Computed values

HSE06 run on A15 V3Sb (Pm-3n) (remark: without LO-TO splitting) finished: highest optical phonon frequency at Γ = 287 1/cm
LDA run on Bi₄Te₄SeS (P2/m), in the unit cell of Sn₄Te₄SeS finished: theoretical band gap = 0.00 eV
MS0 run on Cu₃AuSn₂ (P3̄m1) finished: volume per atom = 15.9 Å^3/atom
r2SCAN run on SrSnF6 (R-3m) finished: crystallographic density D_x = 4.840 g/cm^3, average nearest-neighbour interatomic distance = 2.054 Å, lattice constant a = 7.260 Å, cell parameter along the c axis = 7.223 Å, mean distance d_avg of the 6 nearest atoms from the Sn site = 1.968 Å
r2SCAN run on Ca₄N₂ClI (R3̄m) finished: hole conductivity effective mass (directional harmonic mean) = 0.825 mₑ
r2SCAN run on LiCuSe (P6̄m2) finished: volume per atom = 17.9 Å^3/atom
r2SCAN run on BeMg₃SeTe₃ (P3m1) finished: volume per atom = 29.0 Å^3/atom
LDA run on CoWN2 (P63mc) (remark: not the ground state) finished: average DOS within approximately ±0.2 eV of the Fermi level = 0.664 states/eV per atom, spin polarisation of the electronic states near the Fermi level = -44.17 %, largest on-site spin moment = 0.723 Bohr magnetons
HSE06 run on K₂SrCdBiSb (I2₁2₁2₁) finished: theoretical E_g^dir = 0.847 eV
PBEsol run on In6P4SbAs (Cm), +1.5% biaxial strain in the (010) plane finished: elastic strain energy = 4.366 meV/atom, mean biaxial stress (tension positive) = 1.688 GPa
HSE06 run on MgSc₂GeO₆ (P3̄m1), (0001) in-plane biaxial strain of +1.6%, no out-of-plane cell relaxation finished: theoretical E_g^dir = 0.322 eV
MACE-MPA-0+D3(BJ) (machine-learned potential) run on K₂SnGeBr₆ (R3) finished: C44 = 6.43 GPa, polycrystalline Poisson's ratio ν (Hill average) = 0.377, longitudinal wave velocity of the polycrystalline aggregate = 2.752 km s⁻¹, aggregate shear-wave velocity V_S = 1.224 km s⁻¹, Debye temperature Θ_D from the average sound velocity = 126.7 K
MS1 run on Hf₂Rh (P3̄m1) finished: average DOS within approximately ±0.2 eV of the Fermi level = 1.319 states/eV per atom
DD-r²SCANH run on In2Al2P3As (P-4m2), -1.5% uniaxial strain along [110] finished: theoretical band gap = 2.07 eV
B1WC run on antiperovskite Ca₃SnO (Pm3̄m), biaxially strained by +0.75% in the (111) plane finished: volume per atom = 22.1 Å^3/atom [lab value: unstrained Ca3SnO (Pm-3m): volume = 22.59 Å³/atom (diffraction)]
PBEsol run on BaEu₄Y (P4/mmm), in the unit cell of BaEu₄Ca finished: net spin moment = 5.01 μ_B/atom
MACE-MPA-0 (machine-learned potential) run on HfNi₂Si₂ (I4/mmm) (remark: without LO-TO splitting) finished: highest optical phonon frequency at Γ = 481 1/cm
r²SCAN+SOC run on ZnWO₄ (P2/c), uniaxial [010] strain of -1% finished: volume per atom = 10.9 Å^3/atom [lab value: unstrained ZnWO4 (P2/c): volume = 11.07 Å³/atom (293 K, diffraction)]
PBEsol run on Y₂CuGa (Fm3̄m) (remark: without LO-TO splitting) finished: highest optical phonon frequency at Γ = 164 1/cm
AM05 run on MgHgS2 (I-42d) finished: electron effective mass m* = 0.17 mₑ
MN12-L run on RuNi₂Cu (P6̄m2) finished: average DOS within approximately ±0.2 eV of the Fermi level = 0.876 states/eV per atom, average Fermi velocity = 3.862 10⁵ m/s
PET-OMAD-S (machine-learned potential) run on CuAl₅ (C2/m) finished: volume per atom = 15.2 Å^3/atom
PBEsol run on Zn₆S₅Te (P3m1) finished: C33 = 139.4 GPa, C44 = 25.30 GPa, polycrystalline Poisson's ratio ν (Hill average) = 0.308, longitudinal wave velocity of the polycrystalline aggregate = 4.973 km s⁻¹, aggregate shear-wave velocity V_S = 2.619 km s⁻¹, Debye temperature Θ_D from the average sound velocity = 318.2 K
PET-OMat-S+D3(BJ) (machine-learned potential) run on MgAg2SiS4 (I-42m) finished: C44 = 20.26 GPa, polycrystalline Poisson's ratio ν (Hill average) = 0.384, longitudinal wave velocity of the polycrystalline aggregate = 4.728 km s⁻¹, aggregate shear-wave velocity V_S = 2.053 km s⁻¹, Debye temperature Θ_D from the average sound velocity = 249.6 K
PBEsol run on Ac₄N₂TeSeI₂ (Cm) finished: hole conductivity effective mass (directional harmonic mean) = 1.582 mₑ, highest Gamma-point phonon wavenumber of the calculated cell = 458.3 1/cm, alloy formation enthalpy from the C2/m parent compounds Ac₂NSeI and Ac₂NTeI = 10.50 meV/atom
PET-MAD-S 1.6 (machine-learned potential) run on La₂S₃ (C2/m) finished: direction-averaged lattice contribution to the thermal conductivity at 300 K = 1.930 W/(m·K), κ_l,avg (300 K, no isotope scattering) = 1.932 W/(m·K) [lab value: La2S3 (γ, Th3P4-defect structure, I-43d): thermal conductivity = 2.3 W/(m K)]
r2SCAN run on WPdPt (Cmcm), +1.2% biaxial strain in the (100) plane finished: lattice constant a = 2.721 Å, cell parameter along the b axis = 14.79 Å, cell parameter along the c axis = 4.542 Å, crystallographic density D_x = 17.64 g/cm^3, average nearest-neighbour interatomic distance = 2.721 Å, shortest W–neighbor distance in the first coordination shell = 2.721 Å
r2SCAN run on Lu₂Te₃ (P2₁/m) finished: mean distance d_avg of the 6 nearest atoms from the Lu site = 3.043 Å
PBEsol run on Li₂YRhO₄ (P2/m) finished: mean distance d_avg of the 6 nearest atoms from the Y site = 2.229 Å
r²SCAN-L run on K₂Ti₂O₅ (C2/m) finished: volume per atom = 15.6 Å^3/atom
PBEsol run on Au₇Pt (Fm3̄m) finished: average DOS within approximately ±0.2 eV of the Fermi level = 0.322 states/eV per atom
r2SCAN run on HfTiN2S (I4mm), -1% biaxial strain in the (001) plane finished: volume per atom = 18.1 Å^3/atom